## LaBO$_3$ (lanthanum borate) (Pnma)
a learned potential, harmonic, on a structure that the potential relaxed and DFT didn't results
frequency of the softest zone-centre optic mode with a machine-learning interatomic potential (negative when imaginary): 109 cm-1
ML-potential frequency of the top Gamma-point phonon excluding the LO shift: 1398 cm-1
minimum phonon frequency over cell-doubling q-points with a machine-learned interatomic potential (negative values denote imaginary frequencies): 69 cm-1
largest imaginary phonon frequency from a machine-learning potential (given as negative, 0 if none): 0 cm-1
highest phonon wavenumber calculated with a machine-learning force field: 1405 cm-1
⟨ω$_{ph}$⟩ (ML potential): 497 cm-1

## SnGa$_6$O$_{10}$F$_2$ (C2/m)
G0W0@r2SCAN (with r2SCAN's spin-orbit coupling added) results
minimum vertical band gap from one-shot GW with spin-orbit coupling: 4.74 eV
theoretical G₀W₀+SOC gap difference E$_g$(direct) − E$_g$(fundamental): 0.21 eV

## ReMo$_5$Al$_4$N$_{12}$ (Amm2)
DFT (PBEsol) results
modulus of elasticity in shear: 193 GPa
elastic modulus (E): 471 GPa

## Sr$_2$CuO$_4$ (P-1)
r2SCAN+U+rVV10 results
V/N: 14 Å^3/atom

## Zr$_{24}$CaNa$_9$N$_{36}$ (P-1)
r2SCAN meta-GGA results
ρ: 5.23 g/cc
cohesive energy E$_c$: 6.18 eV per atom
density of states at the Fermi level: 0.219 per eV per atom

## Hg$_2$MgTe$_3$ (Cc)
HSE06 hybrid DFT results
N$_v$*K* for holes (HSE06): 1.6
smallest eigenvalue of the HSE06 hole effective mass tensor: 0.50 m_0
maximum effective mass of holes over all directions with the HSE06 hybrid functional: 0.55 m_0
minimum vertical separation between the two highest valence bands near the VBM (HSE06): 0.01 eV
assured N$_v$*K* for holes (HSE06): 1.6
assured hole DOS mass m$_{dh}$ calculated with the HSE06 hybrid functional: 0.73 m_0

## OsFe (110) surface (Pm-3m)
r2SCAN meta-GGA results
work function φ: 4.9 eV

## Al$_{17}$Gd$_{12}$Si$_3$O$_{45}$N$_3$ (P1)
r2SCAN+U ΔSCF, scaled to measurement results
est. first 4f-to-5d transition energy of Ce(III) in absorption: 2.14 eV

## AuNb$_2$N (Cmcm)
DFT (PBEsol) results
magnetic moment: 0.0 μ_B/atom

## Al$_7$Cu$_{24}$Te (Pm-3m)
r2SCAN meta-GGA results
V/N: 12 Å^3/atom

## Sr2AlSbO6 (Fm-3m)
r2SCAN+rVV10 results
ρ: 5.99 g/cc
E$_{compound}$ − E$_{competing}$ phases: -53 meV per atom
cohesive energy E$_c$: 5.62 eV per atom

## Co$_2$Mg$_7$O$_9$ (Cmmm)
HSE06 hybrid DFT results
formation energy from the elements: -2.5 eV per atom

## calciotantite (Ta$_4$CaO$_{11}$)
HSE06 hybrid DFT results
theoretical direct gap E$_g$^dir: 5.22 eV
measured: band gap 4.5 eV (optical transmission)

## YPt12Zn3 (Im-3m), (111) surface
r2SCAN meta-GGA results
work function φ: 4.8 eV

## Ga$_9$Ag$_2$Sr$_3$ (Immm)
r2SCAN meta-GGA results
modulus of elasticity in shear: 38 GPa
elastic modulus (E): 93 GPa

## AlMnNaO$_4$ (010) surface (Pmmn)
r2SCAN meta-GGA results
γ$_{surf}$: 0.6 J m⁻²

## V$_2$NdK$_3$O$_8$ (P2$_1$/m), neutral $\mathrm{Vac_{O}}$, O-rich conditions
r2SCAN meta-GGA results
formation energy: 5.2 eV

## AlMnB (Cmcm)
r2SCAN meta-GGA results
ρ: 4.89 g/cc
E$_{compound}$ − E$_{competing}$ phases: 31 meV per atom
cohesive energy E$_c$: 4.63 eV per atom
density of states at the Fermi level: 0.26 per eV per atom

## Ti3CH2 (R3m)
r2SCAN meta-GGA results
ρ: 4.34 g/cc
E$_{compound}$ − E$_{competing}$ phases: 59 meV per atom
cohesive energy E$_c$: 5.03 eV per atom
density of states at the Fermi level: 0.44 per eV per atom

## Pd$_3$KGeSi (P-6m2)
r2SCAN meta-GGA results
formation energy from the elements: -0.5 eV per atom

## TaZr$_3$C$_4$ (31-1) surface (C2/m)
r2SCAN meta-GGA results
work function φ: 3.6 eV

## Pb$_3$SiO$_5$ (P2$_1$)
r2SCAN meta-GGA results
formation energy from the elements: -1.9 eV per atom

## SrRu8O20 (P-421m)
r2SCAN meta-GGA results
bulk modulus B$_0$: 120 GPa

## TaSr$_4$Na$_6$SbO$_{12}$ (F222)
HSE06 hybrid DFT results
theoretical energy gap: 4.8 eV